InBiGaAlSb4 (space group Ama2, No. 40) | r2SCAN+rVV10 (remark: doubtful: it includes the strain energy of another functional's geometry) | ΔE relative to the I-4 configuration -0.967 meV per atom
ordered Ga0.5Al0.5N (space group P3m1, No. 156) | GGA-PBE | volume 11.3 Å^3/atom
TaGeC2 (space group P3m1, No. 156), P3m1 configuration, 38% heteroatomic pairs | GGA-PBE | density of states within about 0.4 eV of the Fermi energy 0.284 states/eV per atom
Nb (space group Fm-3m) | GGA-PBE | crystallographic density D_x 8.255 g/cc | average nearest-neighbor distance 2.979 Å | lattice constant a 4.212 Å | d_min(Nb–any atom) 2.979 Å [measured: Nb (cubic, Im-3m): density 8.57 g/cm³ (298 K)]
NiF2, 2D sheet | HSE | electron affinity (EA) 3.71 eV
Ta2Si3C3Sn2 (space group R3m, No. 160) | DFT-LDA | density of states within about 0.2 eV of the Fermi energy 0.614 states/eV per atom
Sr2HfTiO6 (space group C2/m) | r²SCAN | volume 12.8 Å^3/atom
MgZnO2 (space group R-3m), -2.4% biaxial strain in the (0001) plane | optB88-vdW | volume 9.5 Å^3/atom
Al3AsSb2 (space group P3m1, No. 156) | BLYP+D3 | orientationally averaged effective hole mass (harmonic average) 0.223 m₀
Pd4GeSi3 (space group Cmc21) | PET-OMat-S (machine-learned potential) | B_0 135 GPa
tetragonal Ruddlesden-Popper Sr3Hf2O7, (001) biaxial strain, ε = +1.6% | MACE-MPA-0+D3(BJ) (machine-learned potential) | E_strain 6.927 meV per atom | mean in-plane normal stress in the tension-positive convention 4.556 GPa
HgPbS2 (space group P4/mmm, No. 123) | GGA-PBEsol | volume 23.0 Å^3/atom
ordered Hf0.75Zr0.25O2 (space group C2/m, No. 12) | DFT-LDA | calculated smallest valence-to-conduction band gap at the same k-point 3.763 eV
PbSi5C6 (space group P3m1, No. 156) | GFN1-xTB (tight binding) | volume 12.2 Å^3/atom
cubic perovskite LaAlO3 | r²SCAN | calculated smallest valence-to-conduction band gap at the same k-point 4.106 eV [measured: LaAlO3 (R-3c): band gap 5.6 eV (single crystal, optical measurement)]
Li2NbOsO6 (space group R3, No. 146), (0001) biaxial strain, ε = -1.2% | DFT-LDA | ε_zz (z normal to the (0001) plane) 1.029 %
BN (space group P6_3/mmc, No. 194), (0001) in-plane biaxial strain of +3.6%, no out-of-plane cell relaxation | GGA-PBEsol | average electron effective mass 0.54 m₀
Nb2SiS (space group Imm2) | GGA-PBEsol | mean Fermi velocity ⟨v_F⟩ 3.216 10⁵ m/s
AgCuSn2 (space group P3m1) | GGA-PBEsol | volume 20.3 Å^3/atom
NaNbO3 (space group R3c) | MACE-MPA-0 (machine-learned potential) | B_0 97 GPa [measured: NaNbO3 (Pbcm): bulk modulus 157.5 GPa (298 K)]
ZrSi4GeN8 (space group I-4), -1.6% biaxial strain in the (001) plane | r²SCAN | volume 10.7 Å^3/atom
Ta3Ge4Si2 (space group C2) | r²SCAN | volume 15.5 Å^3/atom
Ba2ZrSnO6 (space group P4/mmm, No. 123) | rigid-ion Morse (force field) | softest optical mode frequency at q = 0 (negative if unstable) 96.57 cm⁻¹
ordered InTe0.5S0.5 (space group Ima2, No. 46) | GGA-PBEsol | volume 27.7 Å^3/atom